[GFN1-xTB (tight binding)] PbSn2Si5 (space group Pm): V/N = 26 Å^3/atom
[r²SCAN] CuAu-ordered GaAs0.5P0.5: V/N = 22 Å^3/atom
[PET-MAD-S 1.6 (machine-learned potential)] ZnIn2 (space group I4/mcm), +2.4% uniaxial strain along [001]: V/N = 22 Å^3/atom
[PBEsol] Al3InMg2O8 (space group Cm): hole effective mass (harmonic mean over directions) = 3.735 mₑ
[PBE] WSiC2 (space group P63mc), -3% biaxial strain in the (0001) plane: calculated E_gap = 0.0 eV
[PBE] Sr2Ag2AsSb (space group P-6m2): formation enthalpy = -0.8 eV atom⁻¹
[LDA (VWN)] WSSe (space group R3m): calculated E_gap = 0.8 eV [experiment: WSSe (R3m): optical gap 1.77 eV (film, 1 layer, 295 K, micro-photoluminescence peak)]
[PBE+D3] Cs4SnPI3 (space group P-6m2), +1.5% uniaxial strain along [0001]: V/N = 59 Å^3/atom